Task: estimate the SevenNet-l3i5 (machine-learned potential) result for Rb5CsC2O6F2 (Pm).
Answer: formation energy -1.97 eV/atom

Task: estimate the PBEsol result for SrCa2F6 (P-31m) (remark: without LO-TO splitting).
Answer: highest zone-center phonon frequency 388 cm-1

Task: estimate the HSE06 result for CdAuLaGe2 (I-4m2).
Answer: density of states within about 0.2 eV of the Fermi level 0.396 states/eV per atom

Task: estimate the r2SCAN result for Ti4C2SbTe (P-6m2).
Answer: resistivity from phonons at 300 K (in the basal plane) 29.50 μΩ cm, resistivity from phonons at 300 K (along c) 49.05 μΩ cm, electron-phonon coupling constant λ 0.448 and electrons' mean free path at 300 K 5.053 nm

Task: estimate the r2SCAN+D3(BJ) result for W2S3Te (P3m1) (-2% uniaxial strain along [11-20]).
Answer: mean transverse strain 0.334 %

Q: What does optB88-vdW give for Al4P3As (R-3m)?
A: The density of states within about 0.2 eV of the Fermi level is 0.295 states/eV per atom.

Task: estimate the PBEsol+SOC result for chalcopyrite InAuTe2.
Answer: bulk modulus 50 GPa

Task: estimate the LDA result for AlMn2 (I4/mcm) (remark: not the ground state; doubtful: it includes the strain energy of another functional's geometry).
Answer: formation energy 0.18 eV/atom

Q: What does LDA give for PtRuSc2 (P4/mmm) (remark: doubtful)?
A: The mean Fermi velocity is 4.990 10⁵ m/s.

Task: estimate the PET-OMat-S (machine-learned potential) result for IrAgS2 (R-3m) (remark: without LO-TO splitting).
Answer: highest zone-center phonon frequency 398 cm-1

Q: What does LDA give for AlLiC (F-43m)?
A: The hole mass (harmonic mean over directions) is 0.420 m_e.

Task: estimate the PBEsol result for anti-CdI2-type dititanium oxide (P-3m1).
Answer: density of states within about 0.2 eV of the Fermi level 0.364 states/eV per atom, mean Fermi velocity 3.688 10⁵ m/s, Drude plasma energy (mean over directions) 3.665 eV, Drude plasma energy (in the basal plane) 3.015 eV, Drude plasma energy (along c) 4.703 eV and resistivity times mean free path, ρλ (mean over directions) 15.87 10⁻¹⁶ Ω m²

Task: estimate the PET-OMat-S (machine-learned potential) result for B2PAs (Pmc21) (-1.2% biaxial strain in the (001) plane).
Answer: volume 12.5 Å³/atom

Q: What does r2SCAN give for B4P2AsSb (Pmm2)?
A: The mean electron effective mass is 0.30 m_e.

Q: What does r2SCAN give for CdZn4S5 (I-4m2)?
A: The volume is 20.6 Å³/atom.

Q: What does HSE06 give for ZnMgO2 (R3m) (-0.5% biaxial strain in the (0001) plane)?
A: The computed smallest direct gap is 3.191 eV.
Experiment gives ZnMgO2 (alloy, P63mc) a band gap of 4.5 eV (film).

Q: What does MACE-MPA-0 (machine-learned potential) give for Au3CuAg4Sb4 (I-42m)?
A: The formation energy is 0.02 eV/atom.

Task: estimate the PBEsol result for Al4Ni2ScLa (Amm2).
Answer: volume 17.2 Å³/atom

Task: estimate the PET-OMat-S (machine-learned potential) result for Pb3Mg2S5 (R-3m).
Answer: volume 23.2 Å³/atom

Q: What does r2SCAN give for PtPdGe (P63mc)?
A: The lattice constant a is 4.090 Å, the lattice constant c is 6.620 Å, the density is 12.96 g/cm³ and the mean distance to the nearest neighbour is 2.506 Å.

Q: What does rVV10 give for Hf2S2SeTe (P3m1) (remark: without LO-TO splitting)?
A: The highest zone-center phonon frequency is 295 cm-1.

Q: What does HSE06+BSE give for wolframite-type magnesium molybdate (P2/c) (-3.6% biaxial strain in the (001) plane, other dimensions held)?
A: The binding energy of the lowest direct exciton is 0.697 eV, the energy of the lowest bright exciton is 3.435 eV and the refractive index at 589 nm with excitons is 2.405.
Experiment gives unstrained MgMoO4 (C2/m) a refractive index of 1.84 (powder, at 589 nm, greatest principal value, grain immersion in white light).

Task: estimate the LDA result for Al6P5As (Pmm2).
Answer: computed smallest direct gap 1.263 eV

Task: estimate the PET-MAD-S 1.6+D3(BJ) (machine-learned potential) result for Bi4Sb2Se3 (P-3m1).
Answer: elastic constant C44 30.92 GPa and Poisson's ratio (Hill average) 0.292